AlAgSr (space group No. 51)
functional: r2SCAN
energy of formation: -0.3 eV per atom

Hg2Cu2SiSe5 (space group No. 9)
functional: r2SCAN+rVV10
energy of formation: -0.3 eV per atom

Ba4Sb2O9 (space group No. 15)
functional: r2SCAN
energy of formation: -2.4 eV per atom

Cr3NaSe5 (space group No. 63)
functional: r2SCAN
energy of formation: -0.9 eV per atom

Sn2OS3 (space group No. 142)
functional: r2SCAN+rVV10
energy of formation: -0.6 eV per atom

PtY2P2S (space group No. 11)
functional: r2SCAN+rVV10
energy of formation: -1.5 eV per atom

TiTl4O4 (space group No. 82)
functional: r2SCAN
energy of formation: -1.5 eV per atom

AlO(OH) (aluminium oxide hydroxide) (space group No. 29)
functional: r2SCAN
energy of formation: -2.5 eV per atom
lab value: AlO(OH) (γ, boehmite, Cmcm): formation enthalpy -236.09 kcal/mol, or -2.5595 eV/atom (298 K)

Ce2MnN3 (space group Immm)
functional: r2SCAN
energy of formation: -1.5 eV per atom
lab value: formation enthalpy -928 kJ/mol (oxide-melt drop solution calorimetry)

HfNbNi2 (space group R3m)
functional: r2SCAN
energy of formation: -0.3 eV per atom

CaPb2SnTe2Se2 (space group P4/mmm)
functional: r2SCAN+rVV10
energy of formation: -0.9 eV per atom

BaV10O17 (space group C2/c)
functional: r2SCAN+U
energy of formation: -2.6 eV per atom

ZrZnCaS4 (space group No. 91)
functional: r2SCAN
energy of formation: -1.7 eV per atom

Ti2O3(SO4) (space group C2/m)
functional: r2SCAN+rVV10
energy of formation: -2.6 eV per atom

Mg3NiSb (space group Pbam)
functional: r2SCAN+rVV10
energy of formation: -0.3 eV per atom

InNb2 (space group No. 139)
functional: r2SCAN
energy of formation: -0.1 eV per atom

Ta2CO7 (space group P-1)
functional: r2SCAN+rVV10
energy of formation: -2.6 eV per atom

Re2RuZn2P3 (space group Cm)
functional: r2SCAN+rVV10
energy of formation: -0.3 eV per atom

CoFe4 (space group No. 139)
functional: r2SCAN
energy of formation: -0.1 eV per atom

Sc2CaSrO5 (space group No. 11), spin-unpolarized
functional: r2SCAN
energy of formation: -3.5 eV per atom

W5N6 (space group P63/mcm)
functional: r2SCAN
energy of formation: -0.3 eV per atom

SrNaCsSi4 (space group No. 198)
functional: r2SCAN
energy of formation: -0.2 eV per atom

MoBiO4 (space group No. 2)
functional: r2SCAN+rVV10
energy of formation: -1.8 eV per atom

Bi4Ag4Sr3Ba (space group No. 12)
functional: r2SCAN+rVV10
energy of formation: -0.7 eV per atom

Bi4Ni3Th3 (space group No. 129)
functional: r2SCAN
energy of formation: -0.5 eV per atom

ScCoNiF7 (space group No. 2)
functional: r2SCAN+U
energy of formation: -3.1 eV per atom

Al10Co3Fe7 (space group No. 123)
functional: r2SCAN
energy of formation: -0.3 eV per atom

La3O4F (space group No. 166)
functional: r2SCAN
energy of formation: -3.7 eV per atom

Ta2CoS6 (space group No. 11)
functional: r2SCAN+rVV10
energy of formation: -1.0 eV per atom

WZn3O6 (space group No. 148)
functional: r2SCAN
energy of formation: -1.8 eV per atom

LiBaLaTeO6 (space group R3)
functional: r2SCAN+rVV10
energy of formation: -2.6 eV per atom

TaZn2Y2N5 (space group No. 1)
functional: r2SCAN
energy of formation: -1.2 eV per atom